DFT results

compound; symmetry; case; method; remark; result; experimental value
VTaB2; P-6m2; -; GGA-PBEsol; -; "DOS near EF (about ±0.2 eV) 0.173 states/eV per atom; Fermi-surface average of vF 4.107 10⁵ m/s; unscreened plasma energy averaged over polarisation directions 2.561 eV; intraband plasma frequency ωp (E ∥ ab) 2.058 eV; intraband plasma energy for polarisation parallel to the c axis 3.348 eV; mean ρ0 × λ over crystal directions 35.25 10⁻¹⁶ Ω m²"; -
Au2AgIn; P3m1; -; GGA-PBE; doubtful; DOS near EF (about ±0.2 eV) 0.240 states/eV per atom; -
TaMo; Pm-3m; -; r²SCAN; -; "DOS near EF (about ±0.2 eV) 0.607 states/eV per atom; Fermi-surface average of vF 7.719 10⁵ m/s; unscreened plasma energy averaged over polarisation directions 8.040 eV; mean ρ0 × λ over crystal directions 6.923 10⁻¹⁶ Ω m²"; -
Ta2Mo3; R-3m; -; PBE+rVV10L; -; DOS near EF (about ±0.2 eV) 0.482 states/eV per atom; -
HfWC; P3m1; -; LDA; -; "DOS near EF (about ±0.2 eV) 0.399 states/eV per atom; Fermi-surface average of vF 2.285 10⁵ m/s"; -
Li2RhIn; F-43m; fixed Li2AgIn cell; revTPSS; -; "DOS near EF (about ±0.2 eV) 0.396 states/eV per atom; Fermi-surface average of vF 6.906 10⁵ m/s"; -
RhNiAl2; P4/mmm; -; r²SCAN; -; "DOS near EF (about ±0.2 eV) 0.408 states/eV per atom; Fermi-surface average of vF 4.697 10⁵ m/s; isotropic shear modulus μ (Hill approximation) 90.38 GPa; VRH Young's modulus 234.6 GPa; C11 274.6 GPa; C12 146.6 GPa"; -
CdSe; P63/mmc; -; LDA; -; DOS near EF (about ±0.2 eV) 0.102 states/eV per atom; -
alpha-elemental tin; -; uniaxial [110] strain of -1.6%; AM05; -; "DOS near EF (about ±0.2 eV) 0.065 states/eV per atom; strain energy 1.455 meV per atom; axial stress under uniaxial loading (tensile positive) -0.849 GPa"; -
TiAlN2; P-4m2; -; GGA-PBEsol; -; "DOS near EF (about ±0.2 eV) 0.549 states/eV per atom; Fermi-surface average of vF 3.137 10⁵ m/s; isotropic shear modulus μ (Hill approximation) 83.36 GPa; VRH Young's modulus 219.6 GPa; C11 343.1 GPa; C12 102.7 GPa"; Ti0.5Al0.5N (alloy): Young's modulus 450 GPa (film, sputtered coating, approximate value, residual stress -1.5 GPa)
In2NSb; P-4m2; -; WC; -; "DOS near EF (about ±0.2 eV) 0.417 states/eV per atom; Fermi-surface average of vF 4.837 10⁵ m/s"; -
WGeC2; R3m; -; GGA-PBEsol; -; "DOS near EF (about ±0.2 eV) 0.338 states/eV per atom; Fermi-surface average of vF 4.183 10⁵ m/s; isotropic shear modulus μ (Hill approximation) 91.40 GPa; VRH Young's modulus 238.5 GPa; C11 366.9 GPa; C12 123.9 GPa"; -
AlRu; P63/mmc; on the lattice of AlCu; GGA-PBE; -; "DOS near EF (about ±0.2 eV) 0.788 states/eV per atom; Fermi-surface average of vF 4.318 10⁵ m/s"; -
CoAuAl2; Fm-3m; -; GGA-PBEsol; -; "DOS near EF (about ±0.2 eV) 0.603 states/eV per atom; Fermi-surface average of vF 5.131 10⁵ m/s; isotropic shear modulus μ (Hill approximation) 31.58 GPa; VRH Young's modulus 89.06 GPa; C11 173.0 GPa; C12 161.1 GPa"; -
Ru2Ir; P-3m1; -; rev-vdW-DF2; -; "DOS near EF (about ±0.2 eV) 0.950 states/eV per atom; Fermi-surface average of vF 5.903 10⁵ m/s; unscreened plasma energy averaged over polarisation directions 9.136 eV; intraband plasma frequency ωp (E ∥ ab) 9.777 eV; intraband plasma energy for polarisation parallel to the c axis 7.694 eV; mean ρ0 × λ over crystal directions 4.288 10⁻¹⁶ Ω m²"; -
niobium(IV) carbide (NbC); P63/mmc; fixed NbN cell; GGA-PBEsol; -; DOS near EF (about ±0.2 eV) 0.528 states/eV per atom; -
TaRuNiAl; P4mm; -; AM05; -; "DOS near EF (about ±0.2 eV) 0.840 states/eV per atom; Fermi-surface average of vF 3.400 10⁵ m/s"; -
WTaCSi; Pmm2; -; WC; -; "DOS near EF (about ±0.2 eV) 0.424 states/eV per atom; Fermi-surface average of vF 4.008 10⁵ m/s"; -
V3Ge; Pm-3n; on the lattice of V3Sn; GGA-PBE; -; DOS near EF (about ±0.2 eV) 1.502 states/eV per atom; -
Nb4Si2CN; P-3m1; fixed Nb4Al2CN cell; GGA-PBE; -; DOS near EF (about ±0.2 eV) 0.571 states/eV per atom; -
rutile-type osmium(IV) oxide; -; (001)-plane biaxial strain: +3%; GGA-PBEsol; -; "DOS near EF (about ±0.2 eV) 0.684 states/eV per atom; unscreened plasma energy averaged over polarisation directions 3.457 eV; intraband plasma frequency ωp (E ∥ ab) 3.430 eV; intraband plasma energy for polarisation parallel to the c axis 3.512 eV; mean ρ0 × λ over crystal directions 12.23 10⁻¹⁶ Ω m²; basal-plane resistivity scaling figure of merit (ρ0λ) 12.92 10⁻¹⁶ Ω m²"; -
TiCuAl; I4mm; -; GGA-PBEsol; -; "DOS near EF (about ±0.2 eV) 0.723 states/eV per atom; Fermi-surface average of vF 2.978 10⁵ m/s; isotropic shear modulus μ (Hill approximation) 68.26 GPa; VRH Young's modulus 175.0 GPa; C11 182.7 GPa; C12 104.4 GPa"; -
rutile-type iridium dioxide; -; external pressure of 1.5 GPa; LDA; -; DOS near EF (about ±0.2 eV) 0.464 states/eV per atom; -
copper dialuminide (CuAl2); P-3m1; fixed NiAl2 cell; GGA-PBE; -; DOS near EF (about ±0.2 eV) 0.261 states/eV per atom; -
beryllium (Be); P63/mmc; uniaxial ε_[0001] = +2.4%, ε⊥ = 0; LDA; -; "DOS near EF (about ±0.2 eV) 0.057 states/eV per atom; unscreened plasma energy averaged over polarisation directions 5.221 eV; intraband plasma frequency ωp (E ∥ ab) 5.589 eV; intraband plasma energy for polarisation parallel to the c axis 4.393 eV; mean ρ0 × λ over crystal directions 22.35 10⁻¹⁶ Ω m²; basal-plane resistivity scaling figure of merit (ρ0λ) 19.99 10⁻¹⁶ Ω m²"; -
TiMo; Pm-3m; fixed TiRu cell; GGA-PBEsol; -; "DOS near EF (about ±0.2 eV) 1.470 states/eV per atom; Fermi-surface average of vF 4.698 10⁵ m/s; unscreened plasma energy averaged over polarisation directions 9.355 eV; mean ρ0 × λ over crystal directions 3.490 10⁻¹⁶ Ω m²"; -
hexagonal close-packed metallic lithium; -; uniaxial [0001] strain of +3%; r²SCAN; -; "DOS near EF (about ±0.2 eV) 0.451 states/eV per atom; Fermi-surface average of vF 8.625 10⁵ m/s; unscreened plasma energy averaged over polarisation directions 6.749 eV; intraband plasma frequency ωp (E ∥ ab) 6.838 eV; intraband plasma energy for polarisation parallel to the c axis 6.569 eV; mean ρ0 × λ over crystal directions 9.992 10⁻¹⁶ Ω m²"; unstrained Li (Im-3m): plasma energy 6.4 eV (by fitting optical data), plasma energy 6.4 eV (Drude fit to optical data)
CuRu3; P4/mmm; -; GGA-PBEsol; -; "DOS near EF (about ±0.2 eV) 1.227 states/eV per atom; Fermi-surface average of vF 3.958 10⁵ m/s; isotropic shear modulus μ (Hill approximation) 139.6 GPa; VRH Young's modulus 359.1 GPa; C11 488.6 GPa; C12 155.5 GPa"; -
MoVC2; R3m; -; GGA-PBEsol; -; "DOS near EF (about ±0.2 eV) 0.663 states/eV per atom; Fermi-surface average of vF 3.479 10⁵ m/s; isotropic shear modulus μ (Hill approximation) 46.95 GPa; VRH Young's modulus 132.0 GPa; C11 288.0 GPa; C12 201.9 GPa"; -
ordered MoAs0.5P0.5; P-6m2; fixed Ta2AsP cell; WC; -; "DOS near EF (about ±0.2 eV) 0.476 states/eV per atom; Fermi-surface average of vF 5.405 10⁵ m/s"; -
B2 YRh; Pm-3m; -; TPSS; -; "DOS near EF (about ±0.2 eV) 0.528 states/eV per atom; Fermi-surface average of vF 4.929 10⁵ m/s"; -
face-centered cubic zirconium; -; -; GGA-PBEsol; -; "DOS near EF (about ±0.2 eV) 1.427 states/eV per atom; Fermi-surface average of vF 5.082 10⁵ m/s; unscreened plasma energy averaged over polarisation directions 6.886 eV; mean ρ0 × λ over crystal directions 5.681 10⁻¹⁶ Ω m²; total energy relative to the hexagonal close-packed (A3) phase 32.77 meV per atom"; -